AlTa2IrCo8 (Cm, No. 8) / PET-OMat-S (machine-learned potential) / volume 12.2 Å³/atom
Si5C4Ge (Imm2) / PET-MAD-S 1.6 (machine-learned potential) / volume 11.9 Å³/atom
ZnO (P4/nmm) / rVV10 / volume 13.8 Å³/atom; vs measured: ZnO (P63mc): volume 11.90 Å³/atom (293 K, diffraction)
Pt2SnTe6 (P-3m1), -3% uniaxial strain along [1-100] / PBE+D3(BJ) / volume 25.8 Å³/atom
ordered In0.5Al0.5P0.5Sb0.5 (P3m1, No. 156), (10-10) plane strained biaxially by -1.6% / SevenNet-l3i5 (machine-learned potential) / volume 27.3 Å³/atom
K2Mn3GaO8 (C2/m, No. 12) / PBE+U / volume 13.0 Å³/atom
ordered NiGe0.5Si0.5 (Pmc21, No. 26), (010) plane strained biaxially by -0.5% / PET-MAD-S 1.6 (machine-learned potential) / volume 12.6 Å³/atom
ordered W0.5Mo0.5Se1.5Te0.5 (P3m1, No. 156), (0001) plane strained biaxially by -0.8% / rev-vdW-DF2 / volume 21.4 Å³/atom
GeSi2C2 (R3m, No. 160), under 1.5 GPa / GFN1-xTB (tight binding) (remark: doubtful: it relaxed to a cell whose proportions differ from the given one's by over 8%) / volume 14.0 Å³/atom
CuIn2Sn2 (C2/c, No. 15) / MACE-MPA-0 (machine-learned potential) / volume 24.1 Å³/atom
K2NaScF6 (P4/mmm, No. 123), ordered P4/mmm structure with 67% unlike-atom pairs / PET-OMAD-S (machine-learned potential) / volume 15.3 Å³/atom; vs measured: K2NaScF6 (Fm-3m): volume 15.20 Å³/atom (diffraction)
TiMo6Al (Pm-3, No. 200), +3% [111] uniaxial strain / EAM (force field) / volume 16.6 Å³/atom
CoPt2Ni3 (Cm), +0.8% biaxial strain in the (100) plane / EAM (force field) / volume 12.0 Å³/atom
Ga2AlAs3 (P3m1, No. 156) / PET-OMAD-S (machine-learned potential) / volume 22.8 Å³/atom
Ba2TiSnO6 (P4/mmm, No. 123), (001) plane strained biaxially by +1% / DFT-PBEsol / volume 13.6 Å³/atom
ZrSSe (P3m1, No. 156) / PBE+D3(BJ) / volume 23.1 Å³/atom
TaTiGe2Si2 (F222, No. 22) / DFT-PBE / volume 15.3 Å³/atom
Sc3Hf2N3O4 (Immm, No. 71) / DFT-PBEsol / volume 12.8 Å³/atom
ZB GaAs / PBE+rVV10L / volume 23.4 Å³/atom; vs measured: volume 22.59 Å³/atom (diffraction)
ordered LiTa0.5Nb0.5O3 (R3, No. 146), (0001) plane strained biaxially by -1.6% / DFT-PBEsol / volume 10.2 Å³/atom
Ga3PAsSb (P3m1), -0.75% biaxial strain in the (0001) plane / DFT-PBEsol / volume 23.4 Å³/atom
SbNbCl8 (C2/m, No. 12) / PBE+D3(BJ) / volume 26.6 Å³/atom
MgCd3S2Se2 (Cm), -2% biaxial strain in the (001) plane / SevenNet-l3i5+D3(BJ) (machine-learned potential) / volume 25.8 Å³/atom
SrCa3Zn2N4 (Amm2), +1.5% biaxial strain in the (001) plane / SevenNet-0 (machine-learned potential) / volume 17.6 Å³/atom